Computed values

We ran AM05 on the (11-20) NiRu2 surface (space group No. 164) (film thickness 6.6 Å) and found that its work function is 4.13 eV. When N incorporated on the O sublattice (N_O) (site 5 of 6) in MoO12W3 (space group No. 99) (x_N = 8.33%) is calculated with PBEsol, the net spin moment of the cell is 0.926 μB. We ran LDA on an atomically thin sheet of Ge2Sb4SeTe7 (space group No. 8) (1L) and found that its calculated band gap is 0.53 eV. We ran PBE+D3(BJ) on Mo2S5Se3TaW (space group No. 6) (remark: doubtful) and found that its density of states within about 0.4 eV of the Fermi level is 0.252 states/eV per atom. When a sheet of GeSb2Se2Te2 (space group R3m) (1 layer) is calculated with AM05 (remark: doubtful), the electron affinity is 5.01 eV. When an atomically thin sheet of 2H-S2Sn (N = 2 layers) is calculated with PBE+D3(BJ), the mean distance to the nearest neighbour is 2.583 Å, the height between the outermost atoms is 8.794 Å and the mean spacing of the layers is 5.830 Å. When the (100) GeTeZr surface (space group No. 129) (film thickness 3.8 Å) is calculated with HSE06+D3(BJ), the work function is 4.41 eV. When AlIn3N4 (space group No. 156) is calculated with RPBE (remark: doubtful: the cell and its end members may not have kept one structure), the energy of mixing from AlN and InN in the P63mc structure is 94.34 meV/atom. When CoCu2 (space group No. 139) is calculated with PBEsol, the density of states within about 0.2 eV of the Fermi level is 0.805 states/eV per atom, the mean Fermi velocity is 3.634 10⁵ m/s, the spin polarisation near the Fermi level is -62.72 % and the largest spin moment on one atom is 1.658 μB. We ran PET-OMAD-S (machine-learned potential) on a neutral vacancy on the Cu sublattice (V_Cu) in rhombohedral CuO2Sc (28 atoms per supercell, pure elements as reference) and found that its defect formation energy is 0.84 eV. We ran PBE on the (010) surface of SnSi2 (space group Imm2) (12.4 Å film, hydrogen-capped) and found that its distance between the film's outermost nuclei other than H is 10.25 Å and its shortest distance between two atoms other than H is 2.363 Å. In the lab, the (111) surface of Cu2O (Pn-3m) shows an ionisation energy of 5.78 eV ((111) face, 90 K, 6 eV laser photoemission). When the (111) facet of cuprite (Cu2O) (film thickness 9.9 Å) is calculated with PBEsol+D3, the ionization energy is 5.01 eV. When the (11-20) AgCo surface (space group No. 166) (film thickness 8.1 Å) is calculated with PBE, the density of states within about 0.2 eV of the Fermi level is 1.114 states/eV per atom, the spin polarisation near the Fermi level is -67.95 % and the largest spin moment on one atom is 1.851 μB. We ran PBE on an atomically thin sheet of BC31 and found that its calculated gap between filled and empty levels is 0.000 eV. We ran PBE+D3 on the (11-20) AlB2P3 surface (space group No. 156) (film thickness 3.4 Å) and found that its electron affinity is 4.13 eV. As measured, NNb (P63/mmc) has a = 2.968, c = 5.535 Å (δ (NNb II), hexagonal, X-ray powder diffraction). As measured, NNb (rock-salt (B1), Fm-3m) has a density of 8.48 g/cm³ (theoretical density from lattice constant). We ran LDA on delta′-NNb and found that its lattice constant a is 2.942 Å, its lattice constant c is 5.475 Å, its density is 8.652 g/cm³, its mean distance to the nearest neighbour is 2.181 Å and its shortest distance between two atoms is 2.181 Å. When AuBi4CuSn4 (space group No. 5) is calculated with PBE+D3(BJ), the density of states within about 0.2 eV of the Fermi level is 0.512 states/eV per atom. When the (100) rutile HfO2 surface (film thickness 12.0 Å) is calculated with PBE0@PBE, the ionization energy is 9.32 eV. When Ti (P63/mmc) is measured, the work function is 4.09 eV (thermionic emission). We ran PBE on the (10-10) omega-Ti surface (film thickness 16.7 Å) and found that its work function is 3.36 eV. We ran PET-OMat-S (machine-learned potential) on C4MoSi3 (space group No. 156) and found that its lowest optical phonon at the zone centre (negative if imaginary) is 101.3 cm⁻¹. When a neutral S vacancy in InGaSSe (space group P-6m2) (32-atom cell, from the pure elements) is calculated with SevenNet-l3i5+D3(BJ) (machine-learned potential), the defect formation energy is 2.13 eV. When LiZr (space group No. 129) is calculated with LDA (remark: doubtful: it includes the strain energy of another functional's geometry), the energy of formation is 0.09 eV/atom. When the (11-20) MgSSeZn surface (space group No. 156) (film thickness 10.0 Å) is calculated with PBEsol, the electron affinity is 3.56 eV. When O2Si (P42/mnm) is measured, the volume is 7.75 Å³/atom (diffraction). We ran MACE-MPA-0 (machine-learned potential) on stishovite (O2Si) (space group No. 136) and found that its volume is 8.1 Å³/atom. When an atomically thin sheet of MoS3SeW (space group No. 8) (N = 2 layers) is calculated with PBE+D3(BJ) (remark: doubtful), the ionization energy is 5.63 eV. We ran PBEsol on the (010) CoFeNi surface (space group No. 44) (film thickness 8.8 Å) and found that its net moment is 1.67 μB/atom. When SeZn (cubic, F-43m) is measured, the electron affinity is 4.09 eV. We ran PBE+U on the (10-10) wurtzite SeZn surface (space group No. 186) (film thickness 3.4 Å) and found that its electron affinity is 3.31 eV. We ran revPBE on Ni substituting for Pt in PtCuAsS2 (space group Cmc21) (1 in 6) (remark: doubtful: it includes the strain energy of another functional's geometry) and found that its substitution energy is 0.61 eV. When CoGeRuZn (space group No. 216) is calculated with PBEsol, the bulk modulus is 218 GPa. We ran PET-OMat-S (machine-learned potential) on AgAuNi2 (space group No. 12) and found that its energy of formation is 0.21 eV/atom. We ran AM05 on neutral interstitial H (H_i) in Cl6LaY (space group No. 174) (24 atoms per supercell, pure elements as reference) (remark: doubtful: it includes the strain energy of another functional's geometry) and found that its defect formation energy is 2.63 eV. We ran PBEsol on HfO6Sr2Zr (space group No. 12) and found that its calculated widest gap near the Fermi level is 3.746 eV and its calculated gap between filled and empty levels is 3.746 eV.